DFT results

CaLaIn4 [Imm2] by r2SCAN -> magnetic moment 0.00 μB/atom
ZnGa2SiN4 [Pc, #7] by r2SCAN -> density 5.55 g/cm³, energy above competing phases 17 meV/atom, cohesive energy 4.66 eV/atom
Ni2HfO4 [P21/c] by r2SCAN+U -> largest atomic moment 1.67 μB, magnetisation 0.00 T, lead of parallel spins over the best other order -81 meV per magnetic atom
Ge2O3 [P21/c] by r2SCAN+U -> density 5.32 g/cm³
boron subphosphide (B6P) [Cmcm, #63] by HSE06 -> calculated least direct gap 4.01 eV
VFe [Fd-3m, #227] by OFR2 -> largest atomic moment 1.84 μB, magnetisation 0.50 T, size of the spin polarisation at Fermi level 27 %, lead of parallel spins over the best other order 52 meV per magnetic atom [experiment: VFe (Pm-3m): ordered moment 0.91 μB (for Fe, ordered alloy, average Fe moment); VFe (Pm-3m): net moment 0.41 μB/atom (roughly)]
Li2Ru2Ge2B [I4/mmm] by r2SCAN -> density 5.77 g/cm³, energy above competing phases 188 meV/atom, cohesive energy 4.40 eV/atom, states at Fermi level 0.34 per eV per atom
Co3Si5 [I4/m, #87] by r2SCAN -> density 5.54 g/cm³, energy above competing phases 21 meV/atom, cohesive energy 5.09 eV/atom, states at Fermi level 0.23 per eV per atom